crystal & symmetry & system & observed & theory & remark & ω$_{max}$(Γ) [cm⁻¹] \\
\hline
Sc$_{2}$InTe (scandium indium telluride) & R$\bar{3}$m, rhombohedral & - & - & PBEsol & without LO-TO splitting & 241 \\
Sc5Bi4Se & Immm & - & - & SevenNet-l3i5 (machine-learned potential) & without LO-TO splitting & 193 \\
Sc-Rh-In-Al compound ScRhInAl$_{4}$ & P4/mmm, tetragonal & - & - & PET-OMat-S (machine-learned potential) & without LO-TO splitting & 339 \\
Ni$_{6}$AlSe$_{2}$ (nickel aluminum selenide) & I4mm, tetragonal & - & - & PET-OMat-S (machine-learned potential) & without LO-TO splitting & 322 \\
Ca$_{2}$PdIr$_{3}$Ge$_{2}$P$_{2}$ & C2, monoclinic & - & - & PET-OMat-S (machine-learned potential) & without LO-TO splitting & 368 \\
BaNbB$_{4}$ (barium niobium boride) & P6/mmm, hexagonal & - & - & PBEsol & without LO-TO splitting & 762 \\
BaAl$_{2}$PbO$_{6}$ (barium aluminum lead oxide) & R$\bar{3}$, rhombohedral & - & - & N12 & without LO-TO splitting & 592 \\
FeCo$_{2}$Si (iron cobalt silicide) & P4/mmm, tetragonal & - & - & SevenNet-0 (machine-learned potential) & doubtful: it relaxed to a cell whose proportions differ from the given one's by over 8%; without LO-TO splitting & 330 \\
Pd-Cu-Al compound PdCu$_{2}$Al & P4/mmm, tetragonal & - & - & MACE-MPA-0 (machine-learned potential) & without LO-TO splitting & 267 \\
InSeF & C2/m & - & - & rev-vdW-DF2 & without LO-TO splitting & 356 \\
Sr$_{2}$NiO$_{2}$ClI & I4mm, tetragonal & - & - & PET-OMat-S (machine-learned potential) & doubtful: it relaxed to a cell whose proportions differ from the given one's by over 8%; without LO-TO splitting & 461 \\
Re-Ir compound ReIr$_{8}$ & I4/mmm, tetragonal & - & - & PET-OMat-S (machine-learned potential) & without LO-TO splitting & 196 \\
CuAlSiO$_{4}$ & I$\bar{4}$, tetragonal & - & - & PBEsol & without LO-TO splitting & 924 \\
carbon dioxide & P4$_{2}$/mnm, tetragonal & - & CO2 (alpha-CO2 (cubic), Pa-3): highest zone-centre phonon 2344 cm⁻¹ (film, 65 K, infrared transmission spectroscopy) & r²SCAN+D3(BJ) & without LO-TO splitting & 2371 \\
In$_{2}$Ga$_{5}$PBi$_{6}$ & R3m, rhombohedral & - & - & PET-OMAD-S (machine-learned potential) & without LO-TO splitting & 318 \\
C$_{4}$H$_{8}$I$_{4}$Sn & P$\bar{4}$2$_{1}$c, tetragonal & at a pressure of 3 GPa & - & r²SCAN+D3(BJ) & without LO-TO splitting & 3192 \\
Hf-Ni compound HfNi$_{3}$ & Pmmn, orthorhombic & - & - & SevenNet-l3i5 (machine-learned potential) & without LO-TO splitting & 243 \\
Lu-Co compound LuCo$_{5}$ & P6/mmm, hexagonal & - & - & PET-OMat-S (machine-learned potential) & without LO-TO splitting & 292 \\
TaZrW$_{2}$C$_{3}$ (tantalum zirconium tungsten carbide) & R3m, rhombohedral & - & - & PET-OMat-S (machine-learned potential) & without LO-TO splitting & 655 \\
C$_{6}$H$_{5}$N$_{3}$OS & P2$_{1}$, monoclinic & at a pressure of 6 GPa & - & rVV10 & without LO-TO splitting & 3150 \\
strontium boride & Pm$\bar{3}$m, cubic & -0.75% axial strain in the [110] direction & - & PBEsol & without LO-TO splitting & 1231 \\
Gd-Cd compound Gd$_{3}$Cd$_{7}$ & Cmmm, orthorhombic & - & - & PBEsol & without LO-TO splitting & 148 \\
Cu-Fe-Bi compound CuFeBi & P4/nmm, tetragonal & - & - & PBEsol & without LO-TO splitting & 228 \\
AlBN$_{2}$ & R3m, rhombohedral & fixed GaBN$_{2}$ cell & - & HSE06 & without LO-TO splitting & 993 \\
Ba$_{2}$SrUO$_{6}$ (barium strontium uranium oxide) & R$\bar{3}$, rhombohedral & - & - & PBEsol+U+D4 & without LO-TO splitting & 725 \\
Ni$_{5}$GaP (nickel gallium phosphide) & P4/mmm, tetragonal & - & - & MACE-MPA-0 (machine-learned potential) & without LO-TO splitting & 379 \\
Ti$_{2}$MnFeIr$_{2}$Al$_{2}$ & P$\bar{4}$m2, tetragonal & - & - & PBEsol & without LO-TO splitting & 396 \\
NaCu$_{2}$VS$_{4}$ (sodium copper vanadium sulfide) & P$\bar{4}$2m, tetragonal & - & - & MACE-MPA-0 (machine-learned potential) & without LO-TO splitting & 418 \\
ReFeRhGe (rhenium iron rhodium germanide) & F$\bar{4}$3m, cubic & - & - & HISS & doubtful; without LO-TO splitting & 207 \\
LaZnAlGaSn & P4mm, tetragonal & - & - & PET-OMAD-S (machine-learned potential) & without LO-TO splitting & 268 \\
CH7P7O4 & Pc & - & - & rVV10 & without LO-TO splitting & 2357 \\
BaPtPb3 & I4mm & - & - & HSE06 & without LO-TO splitting & 130 \\